[DFT (PBE)] PtPdAuIn intermetallic (space group Pmm2), +1% biaxial strain in (001), no Poisson relaxation: density of states N(E) averaged over approximately E_F ± 0.2 eV = 0.299 states/eV per atom, mean Fermi speed = 8.068 10⁵ m/s, E_strained − E_unstrained = 3.444 meV per atom, direction-averaged in-plane stress σ_ip (positive for tension) = 3.094 GPa
[DFT-LDA] TaMoS4 (space group P-6m2), +3% biaxial strain in the (0001) plane, other dimensions held: density of states N(E) averaged over approximately E_F ± 0.2 eV = 0.394 states/eV per atom
[RPBE] tantalum niobium carbide (TaNbC) (space group P3m1): density of states N(E) averaged over approximately E_F ± 0.2 eV = 0.284 states/eV per atom, mean Fermi speed = 3.443 10⁵ m/s
[SCAN] TaMoW2 intermetallic (space group Pmmm): density of states N(E) averaged over approximately E_F ± 0.2 eV = 0.388 states/eV per atom, mean Fermi speed = 8.050 10⁵ m/s
[DFT-LDA] copper indium antimonide (Cu2InSb) (space group Pmma), in the Ni2InSb lattice: density of states N(E) averaged over approximately E_F ± 0.2 eV = 0.279 states/eV per atom
[PBE+D4] CuSe3 (space group P4/mmm) (remark: doubtful): density of states N(E) averaged over approximately E_F ± 0.2 eV = 0.377 states/eV per atom, mean Fermi speed = 11.31 10⁵ m/s
[SCAN] iron cobalt telluride (FeCo2Te4) (space group C2/m): density of states N(E) averaged over approximately E_F ± 0.2 eV = 0.393 states/eV per atom, spin polarization near the Fermi level = 28.48 %, maximum site-projected spin moment = 1.874 μB
[r2SCAN+rVV10] vanadium tin sulfide (VSnS4) (space group P2/m): density of states N(E) averaged over approximately E_F ± 0.2 eV = 0.451 states/eV per atom, spin polarization near the Fermi level = 73.97 %, maximum site-projected spin moment = 1.199 μB
[revPBE] B2 iron monoaluminide, +1.6% biaxial strain in (001), no Poisson relaxation: density of states N(E) averaged over approximately E_F ± 0.2 eV = 1.195 states/eV per atom, mean Fermi speed = 2.814 10⁵ m/s, spin polarization near the Fermi level = -78.83 %, maximum site-projected spin moment = 0.782 μB, E_strained − E_unstrained = 6.931 meV per atom, direction-averaged in-plane stress σ_ip (positive for tension) = 5.485 GPa [measured: unstrained FeAl (Pm-3m): ordered moment = 0 μB (for Fe)]
[DFT (PBEsol)] SrRu2TiO6 (space group P4/mmm): density of states N(E) averaged over approximately E_F ± 0.2 eV = 0.808 states/eV per atom, spin polarization near the Fermi level = 16.79 %, maximum site-projected spin moment = 0.779 μB
[DFT (r2SCAN)] L10 NiFe: density of states N(E) averaged over approximately E_F ± 0.2 eV = 0.595 states/eV per atom, mean Fermi speed = 5.330 10⁵ m/s, spin polarization near the Fermi level = -56.19 %, maximum site-projected spin moment = 2.951 μB [measured: Fe0.5Ni0.5 (alloy, Fm-3m): ordered moment = 2.54 μB (single crystal, for Fe, 300 K, disordered, neutron scattering)]
[DFT (PBE)] molybdenum ditelluride (MoTe2), 2D slab, uniaxially strained by +6% along a shortest lattice vector, transverse dimensions unchanged (remark: doubtful): density of states N(E) averaged over approximately E_F ± 0.2 eV = 0.161 states/eV per atom
[WC] Si5Ge3Sn2 (space group R3m), -0.75% biaxial strain in the (0001) plane: density of states N(E) averaged over approximately E_F ± 0.2 eV = 0.079 states/eV per atom
[optB88-vdW] AgZn3 intermetallic (space group P-6m2), under biaxial strain of +3.6% in the (0001) plane (remark: doubtful): density of states N(E) averaged over approximately E_F ± 0.2 eV = 0.259 states/eV per atom, mean Fermi speed = 10.62 10⁵ m/s, E_strained − E_unstrained = 11.41 meV per atom
[DFT (PBEsol)] TaW (space group P2/m), +0.5% uniaxial strain along [100]: density of states N(E) averaged over approximately E_F ± 0.2 eV = 0.738 states/eV per atom, E_strained − E_unstrained = 0.236 meV per atom, axial stress under uniaxial loading (tensile positive) = 1.010 GPa
[DFT (r2SCAN)] magnesium zinc tungsten oxide (MgZnW2O6) (space group R3): density of states N(E) averaged over approximately E_F ± 0.2 eV = 0.518 states/eV per atom